Simulation summary

Q: What does AM05 give for 3C-silicon carbide in F-43m (remark: without LO-TO splitting)?
A: The highest-frequency Γ mode without LO–TO splitting is 789 cm^-1.
Measurements on it find a highest zone-centre phonon of 797.5 cm⁻¹ (3C (zinc blende), 292 K, FTIR reflectance).

Q: What does SevenNet-l3i5 (machine-learned potential) give for hexagonal CaCo5 in P6/mmm (remark: without LO-TO splitting)?
A: The highest-frequency Γ mode without LO–TO splitting is 273 cm^-1.

Task: estimate the SevenNet-0 (machine-learned potential) result for tetragonal Ta2CoIrSi2 in P-4m2 (remark: without LO-TO splitting).
Answer: highest-frequency Γ mode without LO–TO splitting 336 cm^-1

Task: estimate the DFT-HSE06 result for hexagonal TiIrGe in P-6m2 (remark: without LO-TO splitting).
Answer: highest-frequency Γ mode without LO–TO splitting 266 cm^-1

Q: What does DFT-PBEsol give for monoclinic Li2HgSiS3Se in Cm (remark: without LO-TO splitting)?
A: The highest-frequency Γ mode without LO–TO splitting is 520 cm^-1.

Task: estimate the MACE-MPA-0 (machine-learned potential) result for tetragonal CrFe2Cu in I4/mmm (remark: without LO-TO splitting).
Answer: highest-frequency Γ mode without LO–TO splitting 263 cm^-1

Q: What does r²SCAN+D3(BJ) give for triclinic C26H26Br2N2O3 in P-1 (remark: without LO-TO splitting)?
A: The highest-frequency Γ mode without LO–TO splitting is 3270 cm^-1.

Task: estimate the r²SCAN+D4 result for triclinic C7H6N4Te in P-1 (remark: without LO-TO splitting).
Answer: highest-frequency Γ mode without LO–TO splitting 3165 cm^-1